Simulation summary

Crystal  Symmetry  System  measured  Theory  Remark  Result
tetragonal FeRu  P4/nmm, #129  biaxial ε∥ = -1.5%, (001) plane  -  MACE-MPA-0 (machine-learned potential)  -  strain energy 4.301 meV/atom; ⟨σ∥⟩ (tension positive) -3.574 GPa
monoclinic BaCaSn2O6  Pm, #6  -  -  PBEsol  without LO-TO splitting  highest-frequency Γ mode without LO–TO splitting 759 cm-1
monoclinic ZrPt3Si3Ge  Pm, #6  +2% biaxial strain in (001), no Poisson relaxation  -  PBEsol  -  density of states N(E) averaged over approximately EF ± 0.2 eV 0.445 states/eV per atom; strain energy 12.87 meV/atom; ⟨σ∥⟩ (tension positive) 6.359 GPa
orthorhombic ScHO2  Cmc21, #36  -  -  PBE0  -  calculated bandgap 7.05 eV
CaZn3O4  I-42m  +0.5% uniaxial strain along [100]  -  PBEsol  -  cell volume per atom 13.0 A^3/atom
spinel MgNi2O4  -  ferromagnetic  -  r2SCAN  -  net magnetic moment μ 0.29 μB/atom
monoclinic strontium gallium tantalate  C2/m, #12  -  Sr2GaTaO6 (I4/m): volume 12.27 Å³/atom (298 K, diffraction)  PBE  -  cell volume per atom 12.7 A^3/atom
WTiS3Se  P3m1  -  -  PBE+D3(BJ)  -  density 6.119 g/cm³; average nearest-neighbor distance 2.444 angstrom; lattice parameter a 3.240 angstrom; lattice constant c 24.29 angstrom; Ti-site bond length averaged over the 6 nearest neighbours 2.464 angstrom
tetragonal zinc monoxide  P42/mnm, #136  biaxial ε∥ = +3%, (001) plane  -  r2SCAN  -  lowest optical phonon frequency at Γ (imaginary shown as negative) 73.95 cm-1
fluorite-type Al2Cu  -  biaxial ε∥ = -1%, (001) plane  unstrained Al2Cu (Al2Cu type, I4/mcm): band gap 0 eV (a metal, no gap)  r2SCAN  -  calculated bandgap 0.00 eV
Ni3Au  Pm-3m  -  -  AM05  -  Debye temperature ΘD from the average sound velocity 355.7 K
trigonal Ge5Si7  P3m1, #156  -  -  r2SCAN  -  cell volume per atom 21.2 A^3/atom
rock salt lanthanum monophosphide  Fm-3m, #225  biaxial ε∥ = +2.4%, (001) plane  unstrained LaP (Fm-3m): volume 27.34 Å³/atom (diffraction)  PBEsol  -  cell volume per atom 27.9 A^3/atom
cubic strontium titanium trioxide  Pm-3m, #221  -  volume 11.91 Å³/atom (diffraction)  rSCAN  -  cell volume per atom 12.0 A^3/atom
B1 titanium(IV) carbide  -  -  density 4.93 g/cm³ (cubic, 293 K), a = 4.32 Å  PBEsol  -  density 5.021 g/cm³; average nearest-neighbor distance 2.147 angstrom; lattice parameter a 4.295 angstrom; C-site bond length averaged over the 6 nearest neighbours 2.147 angstrom
4H-zinc monosulfide  -  initial structure: P63mc, variant 2  volume 19.81 Å³/atom (4-layer polytype, diffraction)  r2SCAN  -  cell volume per atom 19.6 A^3/atom
hexagonal Ca2SbH  P-6m2, #187  P = 6 GPa  -  HSE06@PBE  -  calculated direct gap Eg,dir 2.505 eV
alpha-Sr3P2O8  R-3m, #166  -1% uniaxial deformation along [11-20]  -  PBE0@PBE  -  calculated direct gap Eg,dir 8.424 eV
orthorhombic HfTiGe2  Cmmm, #65  lattice parameters set to HfTiSi2 values  -  PBEsol  -  average nearest-neighbor distance 2.629 angstrom; Ge-site bond length averaged over the 12 nearest neighbours 2.819 angstrom
hexagonal NbWS4  P-6m2, #187  +2% uniaxial deformation along [11-20]  -  PBE+D3(BJ)  -  cell volume per atom 18.2 A^3/atom
TaNbO5  Pmc21  -4.5% uniaxial strain along [100], other dimensions held  -  HSE06@PBE  -  calculated direct gap Eg,dir 3.756 eV
MgO  Fm-3m  at 1.5 GPa  MgO (Fm-3m) at ambient pressure: band gap 7.7 eV (approximate)  TPSS  -  calculated bandgap 5.23 eV
elemental bismuth-IV  -  biaxial ε∥ = -0.5%, (001) plane  unstrained Bi (R-3m): volume 35.07 Å³/atom (78 K, diffraction)  PBE  -  cell volume per atom 32.4 A^3/atom
AlBNP  P-6m2  -  -  PBE+D3(BJ)  -  lattice parameter a 3.159 angstrom; lattice constant c 6.924 angstrom; density 2.297 g/cm³; average nearest-neighbor distance 1.824 angstrom; shortest Al nearest-neighbour distance 1.824 angstrom; first-shell Al bond distance (max.) 1.824 angstrom
monoclinic Fe7Co  P2/m, #10  biaxial ε∥ = +1.6%, (100) plane  -  PBE  -  calculated bandgap 0.00 eV
MnTe  P63/mmc  +1% biaxial strain in the (0001) plane  unstrained MnTe (Fm-3m): volume 26.73 Å³/atom (diffraction)  AM05  -  cell volume per atom 21.7 A^3/atom
monoclinic PtNi3SiGe3  Pm, #6  -0.8% uniaxial deformation along [001]  -  PBE  -  density of states N(E) averaged over approximately EF ± 0.2 eV 0.326 states/eV per atom; strain energy 0.381 meV/atom; σ (uniaxial, tension positive) -1.036 GPa
CoNi2Si6  P-3m1  +2.4% uniaxial strain along [0001]  -  PBEsol  -  density of states N(E) averaged over approximately EF ± 0.2 eV 0.193 states/eV per atom; σ (uniaxial, tension positive) 5.629 GPa
GdZn3  Pmmm  -  -  LDA (VWN)  not the ground state  density of states N(E) averaged over approximately EF ± 0.2 eV 0.902 states/eV per atom; mean magnitude of the group velocity on the Fermi surface 3.923 10⁵ m/s; spin polarisation of the electronic states near the Fermi level -17.25 %; highest spin moment of any atom 7.129 Bohr magnetons
hexagonal tantalum diboride  P63/mmc, #194  -  TaB2 (P6/mmm): shear modulus 228 GPa (powder), Young's modulus 478 GPa (ceramic, 298 K, extrapolated to zero porosity)  MACE-MPA-0 (machine-learned potential)  -  modulus of rigidity (Hill average) 236.4 GPa; VRH-averaged elastic modulus E 575.0 GPa; elastic constant C11 607.0 GPa; elastic constant C12 149.4 GPa; elastic constant C13 200.1 GPa; elastic constant C33 753.2 GPa
tetragonal CaCdF4  P4/mmm, #123  +1.6% biaxial strain in (100), no Poisson relaxation  -  MS2  -  electron effective mass 0.51 mₑ
cubic LaPbAlTiO6  F-43m, #216  -  -  PBEsol  -  incompressibility 197 GPa